## Mo2Nb2GdH4 (I4/mmm, No. 139)
r²SCAN results
bulk modulus: 169 GPa

## InTaS3I (P-1)
r2SCAN+rVV10 results
net magnetic moment μ: 0.00 μB per atom

## W4HfC5 (P6_3/mmc, No. 194)
r²SCAN results
crystallographic density Dx: 15.09 g/cm^3
formation energy ΔEcp relative to the most competing phases: 47 meV atom⁻¹
cohesive energy per atom: 7.94 eV atom⁻¹
Fermi-level density of states: 0.10 per eV per atom

## FeOHCl (Cmc2_1, No. 36)
r²SCAN results
formation energy: -1.12 eV atom⁻¹

## VLiCl3 (P6_3/mmc, No. 194)
PBE results
largest local moment: 2.30 Bohr magnetons
μ0M: 0.00 T
energy of the lowest non-ferromagnetic order relative to the ferromagnetic state: -153 meV per magnetic atom

## TaCrB3 (Cmcm), no spin
PBE results
average volume per atom: 9.0 Å³/atom

## Ca3Li2 (I4/mmm, No. 139)
r²SCAN results
calculated band-gap energy: 0.00 eV

## cubic BaF2 (Fm-3m, No. 225)
PBE results
G: 24 GPa
E-modulus: 63 GPa
lab value: shear modulus 25 GPa (cubic, 293 K, polycrystal average from single-crystal data), Young's modulus 65.8 GPa

## CrFe3O6 (R3, No. 146)
PBE+U results
largest local moment: 3.83 Bohr magnetons
μ0M: 0.00 T
energy of the lowest non-ferromagnetic order relative to the ferromagnetic state: -194 meV per magnetic atom

## TiF3 (Pm-3m, No. 221)
PBE results
formation energy: -3.34 eV atom⁻¹
lab value: TiF3 (R-3c): formation enthalpy -1435 kJ/mol (298 K)

## BaAgP7 (P21)
r²SCAN results
calculated band-gap energy: 1.74 eV

## ZnNi2B (P2_1/m, No. 11)
r²SCAN results
bulk modulus: 186 GPa

## IrLuSe3 (R-3, No. 148)
r²SCAN results
calculated band-gap energy: 0.80 eV

## Er2Ba3O6 (C2/m, No. 12)
HSE06 results
remark: 4f levels left out
calculated direct gap Eg^dir: 4.03 eV

## LiTi5Ga3 (P63/mcm)
r²SCAN results
largest local moment: 0.49 Bohr magnetons
μ0M: 0.00 T
Fermi-level spin polarization magnitude: 0.0 %
energy of the lowest non-ferromagnetic order relative to the ferromagnetic state: -6 meV per magnetic atom

## Mn2RbP2 (I4/mmm, No. 139)
r²SCAN results
largest local moment: 3.48 Bohr magnetons
μ0M: 0.00 T
Fermi-level spin polarization magnitude: 0.0 %
energy of the lowest non-ferromagnetic order relative to the ferromagnetic state: -278.1 meV per magnetic atom

## BiSrS2F (P4/nmm, No. 129)
r2SCAN+rVV10 results
net magnetic moment μ: 0.00 μB per atom

## BiLaNa2Te4 (P2/m, No. 10)
HSE06+D3 results
formation energy: -1.11 eV atom⁻¹

## AuNa3P2 (P-1, No. 2)
PBE results
net magnetic moment μ: 0.00 μB per atom

## BiTeI (Pnma, No. 62)
HSE06 results
calculated band-gap energy: 1.63 eV
lab value: BiTeI (trigonal polar layered, P3m1): band gap 0.36 eV (optical spectroscopy)

## Mn2CaO4 (Fddd, No. 70)
r2SCAN+U results
calculated direct gap Eg^dir: 2.14 eV

## Fe2LiAs2 (P2_1, No. 4)
r²SCAN results
crystallographic density Dx: 4.83 g/cm^3
formation energy ΔEcp relative to the most competing phases: 106 meV atom⁻¹
cohesive energy per atom: 3.56 eV atom⁻¹
Fermi-level density of states: 0.06 per eV per atom

## KZn4P3 (R-3m)
HSE06 results
calculated band-gap energy: 1.16 eV

## Tl2CsF3 (P3_1, No. 144)
r²SCAN results
net magnetic moment μ: 0.00 μB per atom

## PdLi2O3 (C2/m, No. 12)
r²SCAN results
r2SCAN electronic dielectric constant: 6.04

## CdMg2B2 (R-3m, No. 166)
r²SCAN results
bulk modulus: 88 GPa

## ZrK4O4 (P-43m, No. 215)
HSE06 results
calculated direct gap Eg^dir: 4.35 eV
crystallographic density Dx: 2.86 g/cm^3
formation energy ΔEcp relative to the most competing phases: 312 meV atom⁻¹

## tavorite-type LiMgSO4F
HSE06 results
calculated direct gap Eg^dir: 8.24 eV
crystallographic density Dx: 2.73 g/cm^3
formation energy ΔEcp relative to the most competing phases: 9 meV atom⁻¹

## H3AsO4 (P2_1, No. 4)
r²SCAN results
crystallographic density Dx: 2.80 g/cm^3
formation energy ΔEcp relative to the most competing phases: 49 meV atom⁻¹
cohesive energy per atom: 3.74 eV atom⁻¹

## LiHo(CN2)2 (Pbcn)
r2SCAN+rVV10 results
G: 13 GPa
E-modulus: 37 GPa

## RbGeF3 (R3m, No. 160)
PBE results
crystallographic density Dx: 3.39 g/cm^3
cohesive energy per atom: 4.02 eV atom⁻¹

## AlAgO2 (Pna2_1, No. 33)
r2SCANh results
formation energy: -2.13 eV atom⁻¹